| Formula | Space group | Theory | Volume per atom [Å^3/atom] | measured |
|---|---|---|---|---|
| MnZn | #221 | MS2 | 13 | volume 14.47 Å³/atom (diffraction) |